First-principles data

We ran DFT (r2SCAN) on ordered Pd2Te0.5S0.5 (space group P-3m1) (2 + 2 superlattice) and found that its crystal density is 9.085 g/cc, its mean nearest-neighbor separation is 2.584 Å, its lattice parameter along the a axis is 3.716 Å, its c-axis length is 17.89 Å, its Te–neighbour distance averaged over the 6 closest atoms is 2.653 Å and its S–neighbour distance averaged over the 6 closest atoms is 2.533 Å. When Ge2LaPd (space group Cmcm) is calculated with DFT (r2SCAN), the crystal density is 7.673 g/cc, the mean nearest-neighbor separation is 2.697 Å, the lattice parameter along the a axis is 4.407 Å, the b-axis lattice constant is 17.43 Å, the c-axis length is 4.401 Å and the Pd–neighbour distance averaged over the 5 closest atoms is 2.519 Å. We ran DFT (r2SCAN) on CoIrMo2 (space group I4/mmm) and found that its crystal density is 13.35 g/cc, its mean nearest-neighbor separation is 2.680 Å, its lattice parameter along the a axis is 3.790 Å, its c-axis length is 7.672 Å and its Ir–neighbour distance averaged over the 12 closest atoms is 2.691 Å. We ran DFT-PBEsol on As2ScSm (space group R-3m) and found that its crystal density is 6.314 g/cc, its mean nearest-neighbor separation is 2.793 Å, its lattice parameter along the a axis is 4.007 Å, its c-axis length is 19.59 Å and its As–neighbour distance averaged over the 6 closest atoms is 2.834 Å. When CuO3Pr (space group R-3c) is calculated with DFT-PBEsol, the crystal density is 7.585 g/cc, the mean nearest-neighbor separation is 2.025 Å, the lattice parameter along the a axis is 5.486 Å, the c-axis length is 12.72 Å and the Pr–neighbour distance averaged over the 9 closest atoms is 2.540 Å. When Ge2IrRh (space group Pmc21) (1 + 1 superlattice) is calculated with DFT (r2SCAN), the crystal density is 11.90 g/cc, the mean nearest-neighbor separation is 2.478 Å, the lattice parameter along the a axis is 3.446 Å, the b-axis lattice constant is 6.347 Å, the c-axis length is 5.618 Å and the Ir–neighbour distance averaged over the 10 closest atoms is 2.718 Å. When ordered Mo0.5W0.5B2 (space group R-3m) (2 + 2 superlattice) is calculated with DFT (r2SCAN), the crystal density is 9.776 g/cc, the mean nearest-neighbor separation is 1.935 Å, the lattice parameter along the a axis is 3.013 Å, the c-axis length is 41.87 Å, the Mo–neighbour distance averaged over the 10 closest atoms is 2.342 Å and the W–neighbour distance averaged over the 10 closest atoms is 2.341 Å. We ran DFT (r2SCAN) on Ag2CdGaInZn (space group Pm) (1 + 1 superlattice) and found that its crystal density is 8.438 g/cc, its mean nearest-neighbor separation is 2.776 Å, its conventional unit cell angle β is 91.69 degrees, its Zn–neighbour distance averaged over the 12 closest atoms is 2.970 Å and its Cd–neighbour distance averaged over the 12 closest atoms is 3.045 Å. When Ti6AlSn (space group P-6m2) (1 + 1 superlattice) is calculated with DFT (r2SCAN), the crystal density is 5.210 g/cc, the mean nearest-neighbor separation is 2.880 Å, the lattice parameter along the a axis is 5.824 Å, the c-axis length is 4.697 Å, the Sn–neighbour distance averaged over the 12 closest atoms is 2.901 Å and the Al–neighbour distance averaged over the 12 closest atoms is 2.893 Å. When Ga2BiSb (space group P-4m2) (1 + 1 superlattice) is calculated with DFT (r2SCAN), the crystal density is 6.415 g/cc, the mean nearest-neighbor separation is 2.691 Å, the lattice parameter along the a axis is 4.420 Å, the c-axis length is 6.230 Å, the Sb–neighbour distance averaged over the 4 closest atoms is 2.677 Å and the Bi–neighbour distance averaged over the 4 closest atoms is 2.730 Å. We ran DFT (r2SCAN) on ordered ZnSe0.5S0.5 (space group P4/nmm) (4 + 4 superlattice) and found that its crystal density is 5.720 g/cc, its mean nearest-neighbor separation is 2.522 Å, its lattice parameter along the a axis is 3.676 Å, its c-axis length is 20.77 Å, its Se–neighbour distance averaged over the 6 closest atoms is 2.638 Å and its S–neighbour distance averaged over the 6 closest atoms is 2.560 Å. We ran DFT (r2SCAN) on rock-salt YN (space group Fm-3m) and found that its crystal density is 5.823 g/cc, its mean nearest-neighbor separation is 2.448 Å, its lattice parameter along the a axis is 4.896 Å and its Y–neighbour distance averaged over the 6 closest atoms is 2.448 Å. In the lab, YN (Fm-3m) shows a density of 5.89 g/cm³ (X-ray density) and a = 4.894 Å (powder). We ran DFT (r2SCAN) on Sc2HfZrN4 (space group P4/mmm) (2 + 2 superlattice) and found that its crystal density is 7.455 g/cc, its mean nearest-neighbor separation is 2.247 Å, its lattice parameter along the a axis is 3.201 Å, its c-axis length is 18.07 Å, its Hf–neighbour distance averaged over the 6 closest atoms is 2.253 Å and its Zr–neighbour distance averaged over the 6 closest atoms is 2.270 Å. We ran DFT (r2SCAN) on AsPS4Sc6 (space group Pmmn) (2 + 2 superlattice) and found that its crystal density is 3.777 g/cc, its mean nearest-neighbor separation is 2.624 Å, its lattice parameter along the a axis is 3.742 Å, its b-axis lattice constant is 5.273 Å, its c-axis length is 22.45 Å and its As–neighbour distance averaged over the 6 closest atoms is 2.655 Å. We ran DFT (r2SCAN) on CoFeGeSiY (space group Pmn21) (2 + 2 superlattice) and found that its crystal density is 6.694 g/cc, its mean nearest-neighbor separation is 2.417 Å, its lattice parameter along the a axis is 3.943 Å, its b-axis lattice constant is 7.898 Å, its c-axis length is 9.699 Å and its Ge–neighbour distance averaged over the 5 closest atoms is 2.356 Å. We ran r2SCAN+D3(BJ) on 3R-NbS2 (space group R3m) and found that its crystal density is 4.471 g/cc, its mean nearest-neighbor separation is 2.472 Å, its lattice parameter along the a axis is 3.333 Å, its c-axis length is 18.19 Å and its S–neighbour distance averaged over the 3 closest atoms is 2.472 Å. Experiment gives it a density of 4.4 g/cm³ (rhombohedral, 298 K) and a = 3.33, c = 17.91 Å (rhombohedral).